First-principles data

With r²SCAN, we obtain for MnRhSn₄ (I422, no. 97) a Drude plasma frequency of 2.44 eV, a root-mean-square Fermi velocity of 3.75 ×10⁵ m/s, an electrical resistivity times electron MFP of 34.1 ×10⁻¹⁶ Ω m², an ωp,min of 2.34 eV, a maximum plasma frequency of 2.49 eV and a best-axis ρλ of 33.6 ×10⁻¹⁶ Ω m².
With r²SCAN, we obtain for In₃Pd₄Zr (P4/mmm, no. 123) (remark: metallic, and in good metals electrons carry most of the heat) a B/G ratio of 3.44, a longitudinal sound velocity vL of 4.34 km s⁻¹, a S-wave velocity VS of 1.99 km s⁻¹, a mean sound velocity vm of 2.24 km s⁻¹, a Debye temperature of 256 K and a minimum lattice thermal conductivity κ_min of 0.68 W/m-K.
Calculations on MgCl₂·10H₂O (C2/m, no. 12) with r²SCAN+rVV10 yield a density of states effective mass for electrons of 0.46 m₀, an effective conduction band density of states (300 K) of 7.8e+18 cm^-3, an energy difference between the first and second conduction bands of 2.63 eV, a hole effective mass mh* of 6.0 m₀, a hole density-of-states effective mass of 11 m₀ and an effective density of states in the valence band at 300 K of 9.7e+20 cm^-3.
Calculations on Mn₉NbZr₂ (R3̄m, no. 166) with r²SCAN yield an E_f of 0.02 eV per atom.
With r²SCAN+rVV10, we obtain for FIrS (P3m1, no. 156) a convex hull distance ΔE_hull of 23 meV atom⁻¹, a cohesive energy per atom of 4.83 eV per atom, a crystal density of 8.85 g/cm^3 and a SOC-corrected formation energy of -0.965 eV per atom.
Calculations on orthorhombic CuLa₂O₄ with r²SCAN shifted to the HSE06 gap yield a static refractive index n(0) of 2.18, an ε_inf of 4.76, a real part of the complex refractive index at 589 nm of 2.27, a double refraction at long wavelengths of 0.217, a birefringence at a wavelength of 589 nm of 0.301 and an Abbe's number of 16. As measured, CuLa2O4 (Cmce) has an electronic permittivity of 6 (optical reflectance).
With r²SCAN, we obtain for RuTa (Pmma, no. 51) an ε2^inter(3 eV) of 27 and an ε2^inter(5 eV) of 15.
With r²SCAN, we obtain for Rb2HPO4 (P21) a Vzz(H) of 2.61 ×10²¹ V/m², a ηQ(H) of 0.12, an unsigned quadrupole coupling constant (QCC) of H of 0.181 MHz, a highest NQR transition frequency for H of 0.141 MHz, a Vzz(P) of 5.58 ×10²¹ V/m² and a ηQ(P) of 0.38.
With r²SCAN, we obtain for GaPt₃Rh (Cmcm, no. 63) a color coordinate L* of 85, an a* value of 0.00, a CIE b* of 4 and a C* (CIELAB color) of 4.
With r²SCAN, we obtain for BaPdAl4 (Cmcm) an average Bader volume of Ba of 24.8 Å³, an average Bader volume of Pd of 32.2 Å³ and an average Bader volume of Al of 17.7 Å³.
With r²SCAN+rVV10, we obtain for Ba₂CePaS₆ (P2₁/c, no. 14) a local magnetic moment on Ce of 0.99 μ_B.
Calculations on BaBr₉Cs₃Pb₂ (P3̄m1, no. 164) with r²SCAN shifted to the HSE06 gap + spin-orbit coupling yield an index of refraction at 589 nm for light polarized perpendicular to the c-axis of 1.99 and a refractive index along the c axis at 589 nm of 2.00.